Relaxed structures from a DFT study of Na on La's site in La2O3 (P-3m1)

They can include metastable forms and reference structures, such as a clean host or a free molecule. Learned potentials proposed many of the starting structures, and made any amorphous part.

A periodic cell (La23NaO36, charge -2), relaxed in r2SCAN with forces of up to 0.16 eV/Å left:
60
Lattice="7.8705 0 -6.1266 -3.9353 6.8161 -6.1266 3.9353 6.8161 6.1266" pbc="T T T"
O 1.96 5.653 -8.319
O 5.939 5.704 -8.274
O 3.935 9.087 -7.91
La 1.955 7.913 -7.671
La 5.945 7.965 -7.668
La 3.969 4.52 -7.626
O 5.697 3.47 -6.253
O 3.888 6.661 -6.081
O -0.025 6.778 -6.128
O 6.061 10.259 -6.079
La 3.936 9.086 -4.735
La 3.987 2.222 -4.59
La 5.887 5.62 -4.632
La -1.951 5.747 -4.589
La 1.964 5.679 -4.634
La -0.044 9.133 -4.629
La 7.877 9.087 -4.635
La 5.967 12.511 -4.63
Na 7.872 2.271 -4.338
O 5.885 7.936 -4.041
O 1.966 7.979 -4.039
O 3.961 11.348 -4.043
O 5.906 1.106 -3.934
O -0.006 4.53 -3.92
O 3.907 4.499 -3.942
O 7.845 4.556 -3.933
O -1.943 7.966 -3.93
O 7.925 11.356 -3.938
O 3.938 9.09 -2.286
O 3.936 2.232 -2.151
O 1.944 5.72 -2.212
O 5.886 5.702 -2.194
O 7.847 9.046 -2.212
O 0.031 9.092 -2.193
O 2.017 12.498 -2.214
O 0.004 2.27 -2.126
O 9.802 5.699 -2.148
La 0.018 4.527 -1.451
La 3.903 4.53 -1.501
La 7.841 4.572 -1.543
La 1.99 7.971 -1.544
La 5.877 7.958 -1.544
La 9.844 7.979 -1.454
La 3.945 11.335 -1.545
La 0.004 11.395 -1.501
La 1.946 1.126 -1.449
O 2.126 3.558 -0.128
O 0.049 13.415 -0.128
O 5.793 3.522 0.046
O 0.054 6.81 -0.004
O 3.948 6.895 -0.04
O 7.854 6.862 -0.009
O 2.033 10.175 -0.042
O 5.828 10.195 -0.041
La 1.902 5.661 1.539
La 5.904 5.684 1.49
La 3.936 9.087 1.514
O 3.913 4.592 2.186
O 1.982 7.952 2.207
O 5.898 7.963 2.205
